When trigonal AlIrTi (No. 156) is calculated with PET-OMat-S (machine-learned potential), the formation energy from the elements is -0.43 eV/atom. We ran SevenNet-l3i5 (machine-learned potential) on orthorhombic Ge (No. 63) and found that its atomic volume is 25.8 Å³ per atom. Measurements on Ge (Fd-3m) find a volume of 22.64 Å³/atom (298 K, diffraction). When monoclinic AlCuNi (No. 8) is calculated with MACE-MPA-0 (machine-learned potential), the atomic volume is 12.3 Å³ per atom. When monoclinic Li2O3Ti (No. 15) ((001) biaxial strain, ε∥ = -2.4%, ε⊥ = 0) is calculated with optB88-vdW (remark: doubtful), the hole effective mass mh* harmonically averaged over directions is 1.270 m0.